formula; space group; system; functional; remark; result; experimental value
Sr2OTe; P4/nmm; at 4 GPa; HSE06; -; "cell length a 4.681 Å; length of lattice vector c 9.261 Å; mass density 5.219 g/cm^3; mean nearest-neighbour (NN) spacing 2.607 Å; shortest bond length from Sr to its first coordination sphere 2.325 Å; longest Sr–X distance (X = first-shell neighbor) 2.468 Å"; -
orthorhombic zirconium scandium aluminum arsenide ZrSc5AlAs2; #38; -; HSE06; -; calculated bandgap energy 0.00 eV; -
monoclinic AgSbS2; #15; initial space group Cc; r²SCAN; -; V/N 24.2 Å^3/atom; volume = 23.17 Å³/atom (diffraction)
orthorhombic Gd2NiZn3 intermetallic; #25; uniaxial [010] strain of +1.5%, laterally clamped; PBEsol; -; "mean nearest-neighbour (NN) spacing 2.644 Å; shortest bond length from Ni to its first coordination sphere 2.504 Å; longest Ni–X distance (X = first-shell neighbor) 2.522 Å"; -
TlI-type SnS; -; (010) in-plane biaxial strain of +1%; r²SCAN; -; average electron effective mass 0.24 m₀; unstrained SnS (orthorhombic, Pnma): electron mass = 0.45 m_e (density-of-states)
cubic MnCo7 intermetallic; #225; ε_biax = +1% in the (110) plane, all other strains zero; MEAM (force field); -; "energy relative to the unstrained structure 2.994 meV/atom; mean in-plane stress σ∥ (positive = tensile) 4.218 GPa"; -
Pd5Ag; C2/m; +2% biaxial strain in the (001) plane; LDA; -; "DOS near EF (about ±0.2 eV) 1.672 states/eV per atom; energy relative to the unstrained structure 11.46 meV/atom; mean in-plane stress σ∥ (positive = tensile) 5.953 GPa"; -
orthorhombic ordered ScSbSe1.5Te1.5; #44; -; r²SCAN; -; DOS near EF (about ±0.2 eV) 0.472 states/eV per atom; -
SnNi3S4; P-43m; -; PBEsol+DMFT; -; "maximum long-time d-shell magnetic moment in the paramagnetic phase 0.233 Bohr magnetons; largest unscreened (instantaneous) d-shell local moment 1.048 Bohr magnetons; quasi-particle mass in units of the bare band mass 1.620"; -
Mg2SbAs3; Cmc21; at 2 GPa; mBJ; -; average electron effective mass 0.44 m₀; -
tetragonal HfTiRuFe intermetallic; #99; -; PET-OMat-S (machine-learned potential); -; "Hill shear modulus 85.97 GPa; Hill-averaged Young's modulus 222.6 GPa; C11 333.9 GPa; C12 98.71 GPa; C13 104.5 GPa; C33 341.5 GPa"; -
trigonal Zr2Ni4ZnAl intermetallic; #164; -; M06-SX; -; calculated bandgap energy 0.00 eV; -
hexagonal lanthanum nickel copper germanide La2NiCuGe2; #187; -; r²SCAN; -; enthalpy of formation -0.76 eV atom⁻¹; -
hexagonal molybdenum manganese germanide MoMnGe; #189; -; PBEsol+DMFT; -; "maximum long-time d-shell magnetic moment in the paramagnetic phase 2.011 Bohr magnetons; largest unscreened (instantaneous) d-shell local moment 2.640 Bohr magnetons"; -
TiVSn2S8; P-3m1; -; rVV10; -; enthalpy of formation -0.79 eV atom⁻¹; -
trigonal Mg3Pb3Se5Te; #156; -; HSE06; -; V/N 33.0 Å^3/atom; -
triclinic Hf2Zr2Pt3Au intermetallic; #1; -; HSE06; doubtful: it includes the strain energy of another functional's geometry; enthalpy of formation -0.88 eV atom⁻¹; -
orthorhombic V6MnCo intermetallic; #38; -; PBEsol; -; enthalpy of formation -0.17 eV atom⁻¹; -
Re3Ge; I4/mmm; -; optB88-vdW; -; "DOS near EF (about ±0.2 eV) 1.144 states/eV per atom; average Fermi velocity 4.017 10⁵ m/s"; -
orthorhombic Cr2Ni2AgAu3 intermetallic; #69; -; HSE06; doubtful; bulk modulus B 113 GPa; -
monoclinic ordered MoSe0.5Te0.25S1.25; #8; in the Zr4Se2TeS5 lattice; r²SCAN+SOC; -; DOS near EF (about ±0.4 eV) 0.654 states/eV per atom; -
orthorhombic strontium palladium lithium arsenide Sr2PdLiAs2; #51; -; MACE-MPA-0 (machine-learned potential); -; bulk modulus B 51 GPa; -
orthorhombic niobium ruthenium silicide NbRu6Si5; #65; -; mBEEF; doubtful: it includes the strain energy of another functional's geometry; enthalpy of formation -0.60 eV atom⁻¹; -
BaTiS3; P3m1; -; HSE06; -; calculated Eg^dir 1.615 eV; BaTiS3 (hexagonal, P63cm): band gap = 0.3 eV (approximate value)
C14 TiCr2; #194; under 9 GPa; HSE06; -; V/N 12.5 Å^3/atom; TiCr2 (P63/mmc) at ambient pressure: volume = 14.05 Å³/atom (diffraction)
YCrGa5; P4/mmm; no spin; LDA; doubtful: it includes the strain energy of another functional's geometry; total energy with respect to the ferromagnetically initialized calculation 153.7 meV per Cr atom; -
CoNi2Zn; P4mm; -; HSE06; -; calculated bandgap energy 0.00 eV; -
orthorhombic PF3; #40; under 4 GPa; LDA; doubtful; hole effective mass (harmonic mean over directions) 5.217 m₀; -
monoclinic C9H14F6N2O4; #4; -; HSE06+D3(BJ); -; calculated Eg^dir 6.747 eV; -
tetragonal ordered Hf0.25Zr0.75O2; #89; -; MS-B86bl; -; V/N 11.3 Å^3/atom; -
rhombohedral Au2TeBr6; #148; -; MACE-MPA-0+D3(BJ) (machine-learned potential); -; V/N 30.4 Å^3/atom; -
Mo3Se4; R-3m; -; r²SCAN+rVV10; not the ground state; "C13 37.03 GPa; C33 62.31 GPa; C44 24.49 GPa; max. atomic spin moment ms 2.275 Bohr magnetons; ν_VRH 0.295"; -